MoReSe8W2 (space group P-6m2, hexagonal), 2/2 SL; PBE+D3(BJ); density: 9.036 g/cm³; mean distance to the nearest neighbour: 2.529 Å; lattice constant a: 3.273 Å; lattice constant c: 50.79 Å; mean distance from Mo to its 6 nearest neighbours: 2.525 Å; mean distance from Re to its 6 nearest neighbours: 2.522 Å
AlAsInSb (space group P3m1, trigonal), 2/2 SL; DFT (r2SCAN); density: 4.871 g/cm³; mean distance to the nearest neighbour: 2.604 Å; lattice constant a: 4.320 Å; lattice constant c: 14.28 Å; mean distance from As to its 4 nearest neighbours: 2.607 Å; mean distance from Sb to its 4 nearest neighbours: 2.712 Å
HfO4V (space group P-421m, tetragonal), 2/2 SL; DFT (r2SCAN); density: 7.341 g/cm³; mean distance to the nearest neighbour: 1.947 Å; lattice constant a: 4.665 Å; lattice constant c: 6.098 Å; mean distance from V to its 6 nearest neighbours: 1.941 Å; mean distance from Hf to its 6 nearest neighbours: 2.066 Å
Cd2ClP (space group P3m1, trigonal); DFT (PBEsol); density: 4.448 g/cm³; mean distance to the nearest neighbour: 2.529 Å; lattice constant a: 4.289 Å; lattice constant c: 6.826 Å; mean distance from P to its 4 nearest neighbours: 2.477 Å
C3N3Nb4Ta2 (space group Pc, monoclinic), 2/2 SL; DFT (PBE); density: 9.995 g/cm³; mean distance to the nearest neighbour: 2.240 Å; lattice constant a: 5.943 Å; lattice constant b: 6.018 Å; lattice constant c: 7.746 Å; β of the conventional cell: 103.3 °
C4NbTa2V (space group P-6m2, hexagonal), 1/1 SL; DFT (PBE); density: 10.35 g/cm³; mean distance to the nearest neighbour: 2.225 Å; lattice constant a: 3.015 Å; lattice constant c: 11.29 Å; mean distance from Nb to its 6 nearest neighbours: 2.267 Å; mean distance from V to its 6 nearest neighbours: 2.169 Å
YNbO4 (space group P2/c); DFT (PBEsol); density: 5.662 g/cm³; mean distance to the nearest neighbour: 1.967 Å; lattice constant a: 5.090 Å; lattice constant b: 5.394 Å; lattice constant c: 5.281 Å; β of the conventional cell: 96.11 °; vs experiment: YNbO4 (C2/c): density = 5.52 g/cm³
ε-hafnium dihydride (space group I4/mmm, tetragonal); DFT (PBEsol); density: 11.84 g/cm³; mean distance to the nearest neighbour: 2.028 Å; lattice constant a: 3.463 Å; lattice constant c: 4.220 Å; mean distance from Hf to its 8 nearest neighbours: 2.028 Å; vs experiment: density = 11.4 g/cm³, a = 3.461, c = 4.395 Å (diffraction)
CoFe2NRh (space group P4/mmm, tetragonal), 1/1 SL; DFT (PBE); density: 8.489 g/cm³; mean distance to the nearest neighbour: 2.049 Å; lattice constant a: 3.836 Å; lattice constant c: 7.645 Å; mean distance from Co to its 2 nearest neighbours: 2.228 Å; mean distance from Rh to its 2 nearest neighbours: 2.352 Å
NbWSeSTe2 (space group P3m1), 2 + 2 superlattice; PBE+D3(BJ); density: 8.133 g/cm³; mean distance to the nearest neighbour: 2.589 Å; lattice constant a: 3.422 Å; lattice constant c: 25.89 Å; mean distance from S to its 3 nearest neighbours: 2.448 Å; mean distance from Se to its 3 nearest neighbours: 2.562 Å
anatase hafnia; DFT (PBE); density: 8.238 g/cm³; mean distance to the nearest neighbour: 2.066 Å; lattice constant a: 4.005 Å; mean distance from Hf to its 6 nearest neighbours: 2.090 Å; vs experiment: HfO2 (phase not stated): density = 10.108 g/cm³ (X-ray diffraction)
PdPt (space group P4/nmm), 2 + 2 superlattice; DFT (PBEsol); density: 16.98 g/cm³; mean distance to the nearest neighbour: 2.743 Å; lattice constant a: 2.759 Å; lattice constant c: 7.748 Å; mean distance from Pd to its 12 nearest neighbours: 2.749 Å; mean distance from Pt to its 12 nearest neighbours: 2.757 Å
Ta2MoWCN (space group Pm), 1 + 1 superlattice; DFT (r2SCAN); density: 14.22 g/cm³; mean distance to the nearest neighbour: 2.135 Å; lattice constant a: 4.756 Å; lattice constant b: 3.069 Å; lattice constant c: 5.343 Å; β of the conventional cell: 90.03 °
face-centered tetragonal indium; DFT (PBE); density: 6.929 g/cm³; mean distance from In to its 12 nearest neighbours: 3.392 Å; vs experiment: density = 7.3 g/cm³ (distorted fcc)
Nb2Re4TaTi (space group P21/m, monoclinic), 2/2 SL; DFT (r2SCAN); density: 15.16 g/cm³; mean distance to the nearest neighbour: 2.712 Å; lattice constant a: 2.769 Å; lattice constant b: 8.862 Å; lattice constant c: 10.40 Å; β of the conventional cell: 95.69 °
AsBiCoPd (space group Pmm2, orthorhombic); DFT (r2SCAN); density: 10.33 g/cm³; mean distance to the nearest neighbour: 2.522 Å; lattice constant a: 3.818 Å; lattice constant b: 5.531 Å; lattice constant c: 6.841 Å; mean distance from Bi to its 6 nearest neighbours: 2.706 Å
AlGaN2 (space group Pmn21), 4 + 4 superlattice; DFT (PBE); density: 4.623 g/cm³; mean distance to the nearest neighbour: 1.924 Å; lattice constant a: 3.163 Å; lattice constant b: 12.67 Å; lattice constant c: 4.472 Å; mean distance from Al to its 4 nearest neighbours: 1.916 Å
MnP-type palladium monogermanide (space group Pnma, orthorhombic); DFT (PBE); density: 8.954 g/cm³; mean distance to the nearest neighbour: 2.519 Å; lattice constant a: 5.829 Å; lattice constant b: 3.606 Å; lattice constant c: 6.319 Å; mean distance from Pd to its 10 nearest neighbours: 2.766 Å; vs experiment: a = 5.8, b = 3.5 Å (powder, X-ray diffraction, on the paper's own axes)
AgCo2Pd (space group P-6m2, hexagonal), 4/4 SL; DFT (PBE); density: 9.863 g/cm³; mean distance to the nearest neighbour: 2.662 Å; lattice constant a: 2.705 Å; lattice constant c: 35.29 Å; mean distance from Ag to its 12 nearest neighbours: 2.740 Å; mean distance from Pd to its 12 nearest neighbours: 2.668 Å
AlGaInSb3 (space group P-4m2, tetragonal), 1/1 SL; DFT (PBE); density: 4.961 g/cm³; mean distance to the nearest neighbour: 2.733 Å; lattice constant a: 4.498 Å; lattice constant c: 19.09 Å; mean distance from In to its 4 nearest neighbours: 2.840 Å; mean distance from Al to its 4 nearest neighbours: 2.713 Å
PdAuCu2Sn4 (space group Pmm2), 2 + 2 superlattice; DFT (PBE); density: 9.006 g/cm³; mean distance to the nearest neighbour: 2.710 Å; lattice constant a: 4.180 Å; lattice constant b: 10.94 Å; lattice constant c: 7.300 Å; mean distance from Au to its 8 nearest neighbours: 2.848 Å
Mg3Sb2As4 (space group P-43m); DFT (r2SCAN); density: 4.060 g/cm³; mean distance to the nearest neighbour: 2.728 Å; lattice constant a: 6.316 Å; mean distance from As to its 5 nearest neighbours: 2.733 Å
cubic SrSnO3 (space group Pm-3m); DFT (PBE); density: 6.123 g/cm³; mean distance to the nearest neighbour: 2.220 Å; lattice constant a: 4.101 Å; mean distance from Sr to its 12 nearest neighbours: 2.900 Å; vs experiment: SrSnO3 (orthorhombic, Pnma): density = 6.56 g/cm³ (powder, X-ray density)
Au3Ir2 (space group Immm, orthorhombic); DFT (PBEsol); density: 20.50 g/cm³; mean distance to the nearest neighbour: 2.716 Å; lattice constant a: 2.785 Å; lattice constant b: 4.057 Å; lattice constant c: 13.98 Å; mean distance from Au to its 12 nearest neighbours: 2.823 Å